Computed values

When monoclinic Y2O3 is calculated with G0W0 from r2SCAN, the computed G0W0 band gap is 6.27 eV. Measurements on Y2O3 (Ia-3) find a band gap of 5.8 eV.
We ran G0W0 from r2SCAN on BiNb2O6F [Imma, #74] and found that its computed G0W0 band gap is 3.53 eV.
We ran G0W0 from r2SCAN on BaAlH5 [Pmn21, #31] and found that its computed G0W0 band gap is 5.36 eV.
We ran G0W0 from r2SCAN on PbAs2O4 [P21/c, #14] and found that its computed G0W0 band gap is 4.78 eV.
When Cd3Te2S [Cc] is calculated with G0W0 from r2SCAN, the computed G0W0 band gap is 1.75 eV.
We ran G0W0 from r2SCAN on Ga2O3 [Cc, #9] and found that its computed G0W0 band gap is 4.82 eV. When Ga2O3 (monoclinic, C2/m) is measured, the band gap is 4.9 eV.
We ran G0W0 from r2SCAN on InGaAl2O6 [Cm, #8] and found that its computed G0W0 band gap is 5.56 eV.
We ran G0W0 from r2SCAN on CaPr2Te4 [I-42d, #122] (remark: 4f levels left out) and found that its computed G0W0 band gap is 2.14 eV.
We ran G0W0 from r2SCAN on ZrW2O8 [P-3m1] and found that its computed G0W0 band gap is 5.77 eV. Experimentally, ZrW2O8 (P213) has a band gap of 4.0 eV.
We ran G0W0 from r2SCAN on SrAl2Sb2O7 [R32] and found that its computed G0W0 band gap is 5.56 eV.
When pseudowollastonite-type SrSiO3 (atoms: as cut) is calculated with G0W0 from r2SCAN, the computed G0W0 band gap is 7.88 eV.
When olivine-type Ca2GeO4 is calculated with G0W0 from r2SCAN, the computed G0W0 band gap is 6.54 eV.
When Tl2ZrO3 [P21/m, #11] is calculated with G0W0 from r2SCAN, the computed G0W0 band gap is 2.52 eV.
When Bi6WO12 [R-3, #148] is calculated with G0W0 from r2SCAN, the computed G0W0 band gap is 3.45 eV.
When LaWBO6 [P21] is calculated with G0W0 from r2SCAN, the computed G0W0 band gap is 6.31 eV.
When NaPrF4 [P1, #1] is calculated with G0W0 from r2SCAN (remark: 4f levels left out), the computed G0W0 band gap is 11.72 eV.
When Er2ZnS4 [Pnma] is calculated with G0W0 from r2SCAN (remark: 4f levels left out), the computed G0W0 band gap is 4.02 eV.
We ran G0W0 from r2SCAN on HgInPSe [R3m] and found that its computed G0W0 band gap is 0.58 eV.
When Tl4As2S5 [Cm, #8] is calculated with G0W0 from r2SCAN, the computed G0W0 band gap is 1.82 eV.
We ran G0W0 from r2SCAN on MgAs2O6 [P-31m] and found that its computed G0W0 band gap is 6.26 eV.
When In3GaO6 [R-3, #148] is calculated with G0W0 from r2SCAN, the computed G0W0 band gap is 3.38 eV.
When Li2Pb5Cl12 [C2/m, #12] is calculated with G0W0 from r2SCAN, the computed G0W0 band gap is 4.99 eV.
We ran G0W0 from r2SCAN on Ba4DyO(BO3)3 [Cm, #8] (remark: 4f levels left out) and found that its computed G0W0 band gap is 6.37 eV.
We ran G0W0 from r2SCAN on RbAlSi3O8 [P-1, #2] and found that its computed G0W0 band gap is 8.67 eV.
We ran G0W0 from r2SCAN on HgCd3Se4 [P-43m, #215] and found that its computed G0W0 band gap is 1.14 eV.
We ran G0W0 from r2SCAN on SrLaH5 [I41md, #109] and found that its computed G0W0 band gap is 2.55 eV.
We ran G0W0 from r2SCAN on Li3ScO3 [R-3, #148] and found that its computed G0W0 band gap is 7.76 eV.
When Er2MgSe4 [Fd-3m, #227] is calculated with G0W0 from r2SCAN (remark: 4f levels left out), the computed G0W0 band gap is 3.05 eV.
When forsterite (Mg2SiO4) [Pnma, #62] is calculated with G0W0 from r2SCAN, the computed G0W0 band gap is 8.40 eV. Experimentally, it has a band gap of 8.4 eV (forsterite, single crystal).
When RbAlF4 [P4/mbm, #127] is calculated with G0W0 from r2SCAN, the computed G0W0 band gap is 12.42 eV.
We ran G0W0 from r2SCAN on defect chalcopyrite CdGa2S4 [I-4, #82] and found that its computed G0W0 band gap is 3.78 eV. Measurements on it find a band gap of 3.44 eV (defect chalcopyrite, 298 K).
We ran G0W0 from r2SCAN on SbSe2 [C2/m, #12] and found that its computed G0W0 band gap is 1.02 eV.